{"formula": "GeSSe", "sg": "Cc", "xc": "r²SCAN", "mean atomic volume [Å³ per atom]": 26.3}
{"formula": "B19 TiAu", "sg": "Pmma", "xc": "rVV10", "mean atomic volume [Å³ per atom]": 17.5, "experiment": "TiAu (Pm-3m): volume 17.23 Å³/atom (diffraction)"}
{"formula": "Y3Ni2Au", "sg": "P4/mmm", "xc": "GGA-PBEsol", "mean atomic volume [Å³ per atom]": 19.8}
{"formula": "La2O3", "sg": "Pnma", "xc": "r²SCAN+D3(BJ)-ATM", "mean atomic volume [Å³ per atom]": 15.7, "experiment": "La2O3 (Ia-3): volume 18.62 Å³/atom (diffraction)"}
{"formula": "ordered Cd0.75Zn0.25S", "sg": "Pmm2", "xc": "GGA-PBEsol", "mean atomic volume [Å³ per atom]": 23.2}
{"formula": "Ne", "sg": "Pm-3n", "xc": "SevenNet-l3i5+D3(BJ) (machine-learned potential)", "mean atomic volume [Å³ per atom]": 21.0}
{"formula": "ReMoS3Te", "sg": "P3m1", "xc": "rev-vdW-DF2", "mean atomic volume [Å³ per atom]": 19.2}
{"formula": "ordered Cd0.25Hg0.75Se0.25Te0.75", "sg": "R3m", "xc": "r²SCAN", "mean atomic volume [Å³ per atom]": 33.9}
{"formula": "YFI2", "sg": "P63/mmc", "case": "(11-20) in-plane biaxial strain of -1.5%", "xc": "r²SCAN+D3(BJ)-ATM", "mean atomic volume [Å³ per atom]": 27.7}
{"formula": "MoPt8", "sg": "I4/mmm", "xc": "EAM (force field)", "mean atomic volume [Å³ per atom]": 15.1}
{"formula": "β-ZrSi", "xc": "r²SCAN+SOC", "mean atomic volume [Å³ per atom]": 17.6, "experiment": "volume 17.49 Å³/atom (diffraction)"}
{"formula": "Sc2HfCu2", "sg": "P-3m1", "xc": "BLYP", "mean atomic volume [Å³ per atom]": 20.0}
{"formula": "TiRuNiAl", "sg": "P4mm", "xc": "PET-OMAD-S (machine-learned potential)", "mean atomic volume [Å³ per atom]": 13.1}
{"formula": "Y4Pt3Pd", "sg": "P4/mmm", "xc": "PET-OMat-S (machine-learned potential)", "mean atomic volume [Å³ per atom]": 21.5}
{"formula": "Ta2Si", "sg": "I4/mcm", "xc": "PET-OMAD-S (machine-learned potential)", "mean atomic volume [Å³ per atom]": 15.8}
{"formula": "MgLaAg2Ga2", "sg": "P-3m1", "xc": "HSE", "mean atomic volume [Å³ per atom]": 21.4}
{"formula": "PbZn4SSe4", "sg": "R3m", "xc": "MACE-MPA-0 (machine-learned potential)", "mean atomic volume [Å³ per atom]": 25.5}
{"formula": "ordered In0.8Al0.2P0.8As0.2", "sg": "I-4m2", "case": "at 1 gigapascals", "xc": "rMS-RPBEl", "mean atomic volume [Å³ per atom]": 25.2}
{"formula": "Ga2N", "sg": "R-3m", "xc": "GFN1-xTB (tight binding)", "mean atomic volume [Å³ per atom]": 15.7}
{"formula": "KNaLiAs", "sg": "R3m", "xc": "GGA-PBEsol", "mean atomic volume [Å³ per atom]": 27.4}
{"formula": "LiSb3O4Cl2", "sg": "Amm2", "case": "(100) in-plane biaxial strain of +1%", "xc": "r²SCAN+rVV10", "mean atomic volume [Å³ per atom]": 16.5}
{"formula": "InAlGa2As2Sb2", "sg": "Pm", "xc": "GGA-PBEsol", "mean atomic volume [Å³ per atom]": 27.0}
{"formula": "SrPdRuGe2", "sg": "I-4m2", "xc": "AM05", "mean atomic volume [Å³ per atom]": 18.8}
{"formula": "Cs3TeO4H", "sg": "P-43m", "xc": "AM05", "mean atomic volume [Å³ per atom]": 27.6}
{"formula": "Zr2N", "sg": "R-3m", "xc": "TPSS", "mean atomic volume [Å³ per atom]": 16.3}
{"formula": "In7PAs6", "sg": "R3m", "xc": "r²SCAN+D3(BJ)-ATM", "mean atomic volume [Å³ per atom]": 27.8}
{"formula": "Ba2SrNa", "sg": "F-43m", "xc": "AM05+SOC", "mean atomic volume [Å³ per atom]": 53.7}
{"formula": "ordered ZnS0.5Se0.5", "sg": "Pmm2", "xc": "Stillinger-Weber (force field)", "mean atomic volume [Å³ per atom]": 21.4}
{"formula": "Pb3SnS4", "sg": "C2/m", "case": "(001) in-plane biaxial strain of +0.75%", "xc": "r²SCAN", "mean atomic volume [Å³ per atom]": 26.4}
{"formula": "Ga3P2As", "sg": "I-4m2", "xc": "r²SCAN", "mean atomic volume [Å³ per atom]": 21.0}
{"formula": "HfIrGe2", "sg": "P4/nmm", "xc": "PET-OMat-S (machine-learned potential)", "mean atomic volume [Å³ per atom]": 17.3}
{"formula": "InGa3P3Sb", "sg": "P3m1", "case": "-1.6% biaxial strain in the (11-20) plane", "xc": "PET-OMat-S (machine-learned potential)", "mean atomic volume [Å³ per atom]": 23.9}